We ran DFT-PBEsol on monoclinic Ag2In2S3Se in C2 and found that its computed electronic band gap is 0.17 eV.

We ran DFT (r2SCAN) on orthorhombic Ti2Si in Immm and found that its N(E) within ~0.2 eV of EF is 0.639 states/eV per atom, its mean Fermi velocity ⟨vF⟩ is 2.931 10⁵ m/s, its free-carrier plasma energy averaged over all directions is 3.432 eV and its ρ × λ (directional average) is 16.30 10⁻¹⁶ Ω m².

When rhombohedral YWN3 in R3c (at 10 GPa) is calculated with DFT (r2SCAN), the mean atomic volume is 11.6 Å3/atom.

We ran DFT-PBEsol on rhombohedral RbKPtH2 in R3m and found that its Hill-averaged shear modulus GH is 6.01 GPa, its E_VRH is 15.93 GPa, its elastic constant C11 is 23.51 GPa, its elastic constant C12 is 12.90 GPa and its elastic constant C13 is 9.24 GPa.

When orthorhombic ordered Sn0.5Si2.5C in Amm2 is calculated with rSCAN, the N(E) within ~0.2 eV of EF is 0.208 states/eV per atom.

When BiSeO in I4/mmm (at 6 GPa) is calculated with DFT-PBEsol, the lowest optical-branch frequency at the BZ center (negative for an imaginary mode) is 50.18 cm-1.

When tetragonal WPd3 in I4/mmm (at 2.5 GPa) is calculated with DFT-PBEsol (remark: without LO-TO splitting), the top zone-centre optical mode is 234 cm-1.

When cubic LiNbPtHg in F-43m is calculated with rSCAN, the formation energy from the elements is -0.29 eV per atom.

Experiment gives MgZn2O3 (alloy, P63mc) a band gap of 3.99 eV (film, optical transmission). When MgZn2O3 in I-4m2 (at 10 GPa) is calculated with DFT (LDA), the computed electronic band gap is 1.57 eV.

We ran DFT-PBEsol on monoclinic Mo3Ni2 in C2/m and found that its Debye characteristic temperature from elastic data is 452.5 K.

When hexagonal MoNi2Al in P63/mmc is calculated with DFT-PBEsol, the N(E) within ~0.2 eV of EF is 0.912 states/eV per atom, the Hill-averaged shear modulus GH is 92.53 GPa, the E_VRH is 242.4 GPa, the elastic constant C11 is 332.2 GPa, the elastic constant C12 is 152.7 GPa and the elastic constant C13 is 135.4 GPa.

In the lab, VRu (CsCl type, Pm-3m) shows a band gap of 0 eV (a metal, no gap). We ran hybrid DFT (HSE06) on tetragonal VRu in P4/nmm and found that its computed electronic band gap is 0.00 eV.